Computed values

Formula & Space group & Case & Theory & Computed E$_{gap}$ [eV] & expt. \\
\hline
Cs$_2$SnI$_6$ double perovskite(111) & - & 13.3 Å film & PBEsol+D3 & 0.18 & - \\
Hg1 K2 O2(110) & I4/mmm & 8.3 Å film & HSE06@PBE & 3.80 & - \\
HfTiO4 & I-4m2 & - & hybrid DFT (HSE06) & 3.74 & HfTiO4 (orthorhombic, Pbcn): optical gap = 3.42 eV (nanostructure, nanocrystalline sputtered film, allowed indirect transition, optical transmission) \\
Bi1 Sb1 Te3 & C2/m & ultrathin sheet, 2 layers & PBE0@PBE & 1.18 & - \\
c-BN(110) & - & 7.7 Å film & HSE06@PBE & 3.93 & bulk BN (cubic, F-43m): band gap = 6.0 eV \\
Al1 N1 & F-43m & - & RPBE & 3.36 & band gap = 5.4 eV (zincblende, 298 K) \\
Cd3 Mg1 O6 Zn2 & C2 & - & revPBE+D3(BJ) & 0.47 & - \\
LuScTa2O8 & Cm & - & DFT-PBE & 3.63 & - \\
ferroelectric NaNO$_2$(010) & - & 8.2 Å film & HSE06@PBE & 3.74 & bulk NaNO2 (Imm2): optical gap = 3.22 eV (77 K, optical absorption onset) \\
thorite (ThSiO$_4$) & - & (110) face, 10.1 Å film & hybrid DFT (HSE06) & 5.81 & - \\
Al2 Ga1 In1 P4(11-20) & R3m & 5.9 Å film & DFT (r2SCAN) & 0.78 & - \\
Al2 As1 Ga2 P3 & Pmm2 & - & HSE06@PBE & 2.06 & - \\
Al2 Ga1 In1 N4 & Pm & - & hybrid DFT (HSE06) & 2.57 & - \\
diamond (C) & - & (111) face, 10.3 Å film, hydrogen-capped & DFT (r2SCAN) & 3.19 & bulk C (diamond, Fd-3m): band gap = 5.45 eV \\
Mo2 S6 W1 & Cm & ultrathin sheet, 2 layers & HSE06@PBE & 1.82 & - \\
Mg1 O3 Zn2 & P3m1 & - & DFT-PBE & 1.22 & Mg1 O3 Zn2 (alloy, P63mc): band gap = 3.99 eV (film, optical transmission) \\
alpha-cristobalite SiO$_2$ & - & - & hybrid DFT (HSE06) & 7.36 & SiO2 (phase not stated): band gap = 8.95 eV \\
Ge3 Pb1 S1 Se2 Te1 & Pm & - & HSE06@PBE & 0.34 & - \\
GeSi5 & Imm2 & - & DFT (r2SCAN) & 0.76 & - \\
Mg1 O1(110) & Fm-3m & 9.0 Å film & HSEsol & 3.44 & bulk Mg1 O1 (Fm-3m): band gap = 7.8 eV \\
BaSrHf2O6 & Cmmm & - & DFT (r2SCAN) & 4.21 & - \\
Al3 As1 In2 P4(100) & Imm2 & 6.0 Å film & HSE06@PBE & 1.13 & - \\
Mg1 O4 Sn1 Zn1 & Pmc2$_1$ & - & mBJ & 3.55 & - \\
Li1 Pd2 Sn1(110) & Fm-3m & 4.5 Å film & DFT (r2SCAN) & 0.00 & - \\
3C-GaP(110) & - & 17.3 Å film & DFT-PBE & 1.19 & bulk GaP (sphalerite, F-43m): band gap = 2.35 eV (298 K) \\
Hg3 Se2 Te2 Zn1(010) & Cm & 4.4 Å film & DFT-PBEsol & 1.41 & - \\
As4 Li4 Ni1 Pd1(100) & C2/m & 12.6 Å film & DFT (r2SCAN) & 0.00 & - \\
Al1 In1 N4 Sc2(010) & C2/m & 4.8 Å film & DFT-PBE & 0.28 & - \\
Ga3 Pt2(0001) & P-3m1 & 10.5 Å film & DFT (r2SCAN) & 0.00 & - \\
Co4 Fe2 Ni1 & - & (100)-cut slab, about 10 Å thick (on the ordered crystal's own axes) & DFT-PBE & 0.00 & - \\
PbTe & P63/mmc & (010) surface, 7.7 Å film & hybrid DFT (HSE06) & 1.09 & bulk PbTe (phase not stated): band gap = 0.31 eV (300 K, at L point) \\
C5 Pb1 Si4 & R3m & - & GFN1-xTB (tight binding) & 1.38 & - \\